According to HSE06@PBE, tetragonal CdZn2O3 (I-4m2, #119) (-0.75% (001) biaxial strain) has a computed electronic band gap of 1.7 eV. According to PBE, tetragonal LuMn4Al8 (I4/mmm, #139) has a volume of 14 Å³ per atom. At the PBEsol level, trigonal Hf2SnO6 (P-3m1, #164) (under an applied pressure of 10 GPa) (remark: without LO-TO splitting) shows a highest-frequency Γ mode without LO–TO splitting of 623 cm-1. Experiment gives LaNbO4 (monoclinic fergusonite, C2/c) a band gap of 4.35 eV (powder, UV-vis diffuse reflectance). At the MS2 level, tetragonal lanthanum niobate (LaNbO4) (P-4m2, #115) shows a computed lowest direct bandgap of 2.338 eV. When InSe (R3m) is measured, the highest zone-centre phonon is 225 cm⁻¹ (γ (3R), single crystal, A1 nonpolar mode, Raman scattering). At the PBE+D3(BJ) level, γ-indium monoselenide (R3m, #160) (remark: without LO-TO splitting) shows a highest-frequency Γ mode without LO–TO splitting of 222 cm-1. As measured, unstrained GaSe (P63/mmc) has a volume of 24.24 Å³/atom (diffraction). At the SevenNet-l3i5+D3(BJ) (machine-learned potential) level, 2H beta-gallium selenide (+2% (0001) biaxial strain) shows a volume of 25 Å³ per atom. According to PBEsol, trigonal Au3InBi4 (P-3m1, #164) has a volume of 26 Å³ per atom. At the RPBE level, orthorhombic CaCdPCl (Pmm2, #25) shows an E_form of -1.0 eV/atom. At the GFN1-xTB (tight binding) level, trigonal NbMoSe2S2 (P3m1, #156) shows a D(E_F) of 0.967 states/eV per atom. Experiment gives unstrained KTaO3 (Pm-3m) a band gap of 3.4 eV. At the PBEsol level, KTaO3 (Pm-3m) (+1.6% biaxial strain in the (001) plane, other dimensions held) shows a computed electronic band gap of 2.0 eV. At the PBEsol level, orthorhombic Hf2SnSiO8 (Immm, #71) shows a hole eff. mass (directional harmonic avg.) of 1.942 m₀. At the PBE level, GeScGaSe4 (I-4m2) shows an E_form of -0.7 eV/atom. At the LDA level, tetragonal ordered Hf0.8Zr0.2N (I4/mmm, #139) (-2% (001) biaxial strain) (remark: doubtful) shows an E_strained − E_unstrained of 23.07 meV per atom. At the AM05 level, cubic lithium sulfide (+2% (001) biaxial strain) shows a lowest ω_opt(Γ) (< 0 if imaginary) of 303.3 cm-1, an average high-frequency dielectric constant of 3.850, a mean long-wavelength refractive index of 1.962 and a refractive index difference n_e − n_o of -0.006. According to PBE, a 2D form of GeBiSbTe4 (biaxial in-plane strain ε = +1.2%) has a mean NN distance of 3.006 angstrom, a z_max − z_min of the atomic positions of 11.15 angstrom, a shortest center-to-vertex distance in the Ge coordination polyhedron of 2.854 angstrom and a largest Ge–ligand distance in the first coordination shell of 2.870 angstrom. According to PBEsol, tetragonal PZT 50/50 (Pb2ZrTiO6) (P4mm, #99) (+2.4% (110) biaxial strain) has a hole eff. mass (directional harmonic avg.) of 0.539 m₀, an E_strained − E_unstrained of 8.885 meV per atom and a mean in-plane stress σ_∥ (positive = tensile) of 4.510 GPa.